Simulation summary

With HSE06, we obtain for ilmenite-type SnZnO3 a computed smallest direct gap of 3.48 eV. Measurements on SnZnO3 (R-3) find an optical gap of 3.7 eV (at an unstated temperature, by optical absorption).

Calculations on orthorhombic Co6FeMn [Amm2] with r2SCAN yield an elongation of the equilibrium morphology of 1.02, an ECS flatness of 1, a mean specific surface energy of the Wulff polyhedron of 2.518 J m⁻², a formation energy of a 5-nanometer particle of 0.117 eV per atom and a sphericity of the Wulff shape of 0.96.

Calculations on β-GaNaO2 with r²SCAN+rVV10 yield an E_form of -2.09 eV per atom.

With r²SCAN+U, we obtain for tetragonal Mn5MgO8 [I-4m2] a surface oxygen vacancy formation energy of 3.97 eV.

Calculations on monoclinic NiCu2O2 [C2/c] with r2SCAN yield a B0 of 83 GPa.

Calculations on the monoclinic ZrSc3O (20-1) surface [Cm] with r²SCAN+rVV10 yield a surface energy of 1.63 J m⁻².

Calculations on a neutral Se vacancy in InGaSiTeSe [P3m1] with r2SCAN yield a change in net magnetic moment per vacancy of 0.00 μB.

With r2SCAN, we obtain for the orthorhombic SnMgO3 (001) surface [Cmcm] a surface energy of 1.10 J m⁻².

With r²SCANh, we obtain for triclinic Ba16Te7SO40 [P-1] a net magnetic moment μ of 0.00 μ_B/atom.

With HSE06, we obtain for orthorhombic AlGaZnO4 [Imma] a computed smallest direct gap of 5.17 eV, a D_calc of 5.43 g/cm^3 and an E_hull (compound itself excluded from the hull) of 7 meV atom⁻¹.

With the study of a defect in DD-RSH-CAM (with r²SCAN's lattice and size correction), we obtain for the Cl_i defect in cubic Zn4Se3S [P-43m] a depth of the defect donor level below the conduction band edge (DD-RSH-CAM functional) of 1.57 eV, a defect acceptor level above the VBM (DD-RSH-CAM) of 1.65 eV and a deepest defect level from the nearest band edge (DD-RSH-CAM) of 1.57 eV.

With HSE06, as a correction to r²SCAN, we obtain for the α-SrSiO3 (10-1) surface an E_vac − EC (HSE06) of 1.58 eV and a HSE06 ionization potential of the most stable surface of 7.99 eV.

Calculations on the tetragonal FeSm2SrSe5 (112) surface [I4/mcm] with RPBE yield an E_ads(O) from RPBE of -0.37 eV, a RPBE adsorption energy of CO of -0.59 eV and an E_ads(O) − E_ads(CO) (RPBE) of 0.22 eV.

With r2SCAN, we obtain for monoclinic Co3Er2Si5 [C2/c] a B0 of 153 GPa.

With QSGW, we obtain for monoclinic Zn2MgSe3 [Cc] a minimum vertical gap Eg,dir in qsGW of 3.87 eV.

With r²SCAN+rVV10, we obtain for the orthorhombic Bi2Sr2S5 (013) surface [Pnma] a surface energy of 0.54 J m⁻².

With G₀W₀@r²SCAN, we obtain for hexagonal NbPr3O4I6 [P63/m] (remark: 4f levels left out) a computed G₀W₀ quasiparticle band gap of 2.90 eV.

With r2SCAN, we obtain for hexagonal Hf4SiN3 [P63/mmc] a cell volume per atom of 13.2 Å^3/atom.

With r²SCAN+rVV10, we obtain for rock-salt LaS a D_calc of 5.63 g/cm^3, a cohesive energy of 6.12 eV per atom and a D(EF) of 0.574 per eV per atom. In the lab, it shows a density of 5660 kg/m³ and a cohesive energy of 281 kcal/mol (298 K).

Calculations on tetragonal Al7InZn16Cu8S32 [I-42m] with B3LYP yield a bandgap calculated with spin–orbit coupling (SOC) of 2.96 eV, a D_calc of 3.69 g/cm^3 and an E_hull (compound itself excluded from the hull) of 3 meV atom⁻¹.

Calculations on the H_i defect in orthorhombic CdHg2Te2S [Cmc21] with the study of a defect (r²SCAN+rVV10, against HSE06's band edges) yield a defect formation energy (DFE) with EF at the center of the band gap, under defect-favoring growth conditions of 0.90 eV.

With r2SCAN, we obtain for cubic Hf3Y [Pm-3m] a D_calc of 10.66 g/cm^3, an E_hull (compound itself excluded from the hull) of 238 meV atom⁻¹, a cohesive energy of 5.56 eV per atom and a D(EF) of 1.46 per eV per atom.

Calculations on monoclinic Ga2Si2O7 [P21/c] with r²SCAN, of the electrons alone, at long wavelengths yield a refractive index of 1.742 and a birefringence Δn of 0.033.

Calculations on hexagonal Y10Sb3Te3 [P-62m] (face: (0 0 1)) with r²SCAN+rVV10, with faces that a learned potential relaxed and DFT didn't yield an energy of formation of a 5 nm nanocrystal based on surface slabs optimised with an ML potential instead of DFT of -0.905 eV per atom.